Computed values

WTe2, free-standing 2D crystal, +1.6% in-plane uniaxial strain perpendicular to the shortest lattice vector
functional: DFT (PBEsol)
ionization energy: 4.79 eV

BiMg3 in Pm-3m
functional: r2SCAN meta-GGA
bulk modulus: 44 GPa

1T-HfSe2, +1.6% strain along [11-20], no Poisson relaxation
functional: PBE+D3(BJ)
lowest optical phonon at the zone centre (negative if imaginary): 95.84 cm⁻¹

3C-SiC in F-43m
functional: MEAM (force field)
remark: without LO-TO splitting
top optical phonon: 1140 cm-1
measured: highest zone-centre phonon 797.5 cm⁻¹ (3C (zinc blende), 292 K, FTIR reflectance)

CoMoWB2 in Cmmm
functional: revPBE
density of states within about 0.2 eV of the Fermi level: 0.661 states/eV per atom

cubic BaTiO3 in Pm-3m, +1.5% shear strain between [110] and [001]
functional: PBE+U
energy relative to the unstrained cell: 1.094 meV/atom
shear stress: 1.753 GPa

ordered Ta1.5Nb0.5O5 in Pm
functional: TPSS
calculated band gap: 2.99 eV

NiSmP in P6_3/mmc
functional: DFT (PBE)
volume: 17.8 Å³/atom

Mo4AlS8 in F-43m, -1.5% biaxial strain in the (001) plane
functional: DFT (PBE)
remark: doubtful: the average over energy may be far from the value at the Fermi level itself, and can even change the other way
density of states within about 0.4 eV of the Fermi level: 0.368 states/eV per atom

SnTiSrBaO6 in Pmmm, +1.2% (100) biaxial strain
functional: DFT-LDA
longest distance from Sr to its first shell of neighbours: 2.856 Å
strain normal to the (100) plane: -0.722 %

ordered Zr0.5Ti0.5Si2 in Amm2
functional: MS2
density of states within about 0.2 eV of the Fermi level: 0.213 states/eV per atom

TiO2 in P3221
functional: DFT (PBE)
volume: 20.2 Å³/atom
measured: TiO2 (P42/mnm): volume 10.41 Å³/atom (diffraction)

Re3Sb2S3 in P-62m
functional: PET-OMAD-S (machine-learned potential)
volume: 17.7 Å³/atom

ordered Cd0.5Zn0.5Te in R3m, -3.6% (0001) biaxial strain, out-of-plane dimension fixed
functional: PBE+D3
hole mass (harmonic mean over directions): 0.178 m_e
energy relative to the unstrained cell: 29.06 meV/atom
mean in-plane stress, positive in tension: -4.377 GPa

ordered In0.5Ga0.5N in P3m1
functional: DFT (PBE)
lattice constant a: 3.398 Å
lattice constant c: 5.562 Å
density: 6.345 g/cm³
mean distance to the nearest neighbour: 2.017 Å
shortest distance from N to its first shell of neighbours: 1.946 Å
longest distance from N to its first shell of neighbours: 2.198 Å

Ga2InN3 in Cm, +1% (100) biaxial strain
functional: DFT (PBE)
longest distance from Ga to its first shell of neighbours: 2.054 Å
strain normal to the (100) plane: -0.492 %